Calculated properties

Compound  Space group  System  expt.  Functional  Remark  Result
WRu$_{4}$Al$_{3}$  Pmmm, #47  -  -  MS1  -  electronic density of states near the Fermi level (within about 0.2 eV) 0.400 states/eV per atom
Hf$_{2}$ZrRh  P4/mmm, #123  +1.6% uniaxial strain along [110], other dimensions held  -  HSE06  -  electronic density of states near the Fermi level (within about 0.2 eV) 0.709 states/eV per atom; mean carrier speed at the Fermi energy 4.175 10⁵ m/s; E$_{strain}$ 3.562 meV/atom; uniaxial stress σ (positive in tension) 3.470 GPa
rhombohedral Sb  R-3m  -  -  optB88-vdW  -  electronic density of states near the Fermi level (within about 0.2 eV) 0.063 states/eV per atom
HfCr$_{5}$Ga$_{2}$  P-4m2, #115  -  -  HSE12s  -  electronic density of states near the Fermi level (within about 0.2 eV) 0.446 states/eV per atom
Rb$_{2}$NaCaF$_{6}$  Fm-3m, #225  -  -  PBEsol  doubtful: the average over energy may be far from the value at the Fermi level itself, and can even change the other way  electronic density of states near the Fermi level (within about 0.2 eV) 2.046 states/eV per atom
PdAuIn$_{2}$  P4/mmm, #123  on the lattice of PdNiIn2  -  MS2  -  electronic density of states near the Fermi level (within about 0.2 eV) 0.241 states/eV per atom; mean carrier speed at the Fermi energy 11.35 10⁵ m/s
ordered Sn$_{1.5}$Si$_{1.5}$Pb  Amm2, #38  at 3 GPa  -  HSE06  -  electronic density of states near the Fermi level (within about 0.2 eV) 0.051 states/eV per atom
YHfP$_{2}$  R-3m, #166  -  -  HSE06  -  electronic density of states near the Fermi level (within about 0.2 eV) 0.300 states/eV per atom; mean carrier speed at the Fermi energy 7.922 10⁵ m/s
W2VMoC4  R3m  on the lattice of Ti2VMoC4  -  r2SCAN+SOC  -  electronic density of states near the Fermi level (within about 0.2 eV) 0.534 states/eV per atom
Ta (tantalum)  Im-3m, #229  -  plasma energy 7.2 eV (295 K, Drude fit)  r2SCAN+SOC  -  electronic density of states near the Fermi level (within about 0.2 eV) 1.312 states/eV per atom; mean carrier speed at the Fermi energy 5.913 10⁵ m/s; Drude ħω_p (rms average over x, y and z) 8.694 eV; orientation-averaged ρλ product 4.360 10⁻¹⁶ Ω m²
Ru$_{2}$NiAl$_{3}$  Cmmm, #65  on the lattice of Ru2PtAl3  -  WC  -  electronic density of states near the Fermi level (within about 0.2 eV) 0.282 states/eV per atom
V8Au  I4/mmm  -  -  r2SCAN+SOC  -  electronic density of states near the Fermi level (within about 0.2 eV) 0.960 states/eV per atom
Ti$_{3}$Ir  Immm, #71  -  -  r2SCAN  -  electronic density of states near the Fermi level (within about 0.2 eV) 0.990 states/eV per atom; mean carrier speed at the Fermi energy 2.888 10⁵ m/s
Mg6AgGa2  P-62m  -  -  optB88-vdW  -  electronic density of states near the Fermi level (within about 0.2 eV) 0.364 states/eV per atom
Fe$_{6}$ZnSi  P4/mmm, #123  -  -  HISS  -  electronic density of states near the Fermi level (within about 0.2 eV) 0.272 states/eV per atom; electron spin polarization in an energy window around E$_{F}$ -10.08 %; maximum spin magnetic moment on a single atom 3.186 μB
Ga$_{2}$Al$_{2}$N$_{3}$P  P3m1, #156  -  -  HISS  -  electronic density of states near the Fermi level (within about 0.2 eV) 0.017 states/eV per atom
Y$_{2}$Ti$_{2}$GeSi  P4mm, #99  -  -  LDA  -  electronic density of states near the Fermi level (within about 0.2 eV) 1.104 states/eV per atom
LaNi$_{2}$Ge  R-3m, #166  -  -  rSCAN  doubtful: the average over energy may be far from the value at the Fermi level itself, and can even change the other way  electronic density of states near the Fermi level (within about 0.2 eV) 0.669 states/eV per atom
TaW$_{3}$Mo$_{4}$  Pmmm, #47  -  -  PBEsol  doubtful  electronic density of states near the Fermi level (within about 0.2 eV) 0.507 states/eV per atom
Ru$_{3}$Sn$_{2}$Si  Cmmm, #65  -  -  r2SCAN+rVV10  -  electronic density of states near the Fermi level (within about 0.2 eV) 0.296 states/eV per atom
MgAgCuIn  F-43m  -  -  SCAN  -  electronic density of states near the Fermi level (within about 0.2 eV) 0.193 states/eV per atom; mean carrier speed at the Fermi energy 14.29 10⁵ m/s
Ba2Cd6BiSb  Amm2  on the lattice of Ba2In6BiSb  -  HSE06  -  electronic density of states near the Fermi level (within about 0.2 eV) 0.220 states/eV per atom
Ta$_{2}$W$_{2}$MoN$_{5}$  P3m1, #156  +0.8% uniaxial strain along [0001]  -  MS-PBEl  -  electronic density of states near the Fermi level (within about 0.2 eV) 0.420 states/eV per atom; E$_{strain}$ 1.295 meV/atom; uniaxial stress σ (positive in tension) 4.265 GPa
MgPt$_{2}$Ga  P4/mmm, #123  -  -  PBEsol  -  electronic density of states near the Fermi level (within about 0.2 eV) 0.228 states/eV per atom; Voigt–Reuss–Hill shear modulus 70.94 GPa; modulus of elasticity (Hill average) 187.1 GPa; elastic tensor component C$_{11}$ 248.0 GPa; elastic tensor component C$_{12}$ 138.8 GPa; elastic tensor component C$_{13}$ 135.0 GPa
SrPtGa3  I4mm  at 5 GPa  -  rev-vdW-DF2  -  electronic density of states near the Fermi level (within about 0.2 eV) 0.406 states/eV per atom
TaRuIrCu  Pmmm, #47  -  -  SOGGA  -  electronic density of states near the Fermi level (within about 0.2 eV) 0.882 states/eV per atom; mean carrier speed at the Fermi energy 2.852 10⁵ m/s
TaPt6Al  P4/mmm  -  -  r2SCAN+SOC  -  electronic density of states near the Fermi level (within about 0.2 eV) 0.186 states/eV per atom
IrPdCuAl  F-43m, #216  -1% uniaxial strain along [110]  -  r2SCAN  -  electronic density of states near the Fermi level (within about 0.2 eV) 0.353 states/eV per atom; mean carrier speed at the Fermi energy 5.770 10⁵ m/s; E$_{strain}$ 0.875 meV/atom; uniaxial stress σ (positive in tension) -2.137 GPa
C2Si3  Cm  -  -  r2SCAN  doubtful  electronic density of states near the Fermi level (within about 0.2 eV) 0.211 states/eV per atom
Ti$_{4}$C$_{2}$PS  P-6m2, #187  -  -  r2SCAN+SOC  -  electronic density of states near the Fermi level (within about 0.2 eV) 0.416 states/eV per atom
Cu$_{3}$Sn$_{4}$  C2/m, #12  -  -  SG4  -  electronic density of states near the Fermi level (within about 0.2 eV) 0.348 states/eV per atom
SrMgInZn  R3m, #160  on the lattice of SrMgAgZn  -  WC  -  electronic density of states near the Fermi level (within about 0.2 eV) 0.619 states/eV per atom; mean carrier speed at the Fermi energy 4.842 10⁵ m/s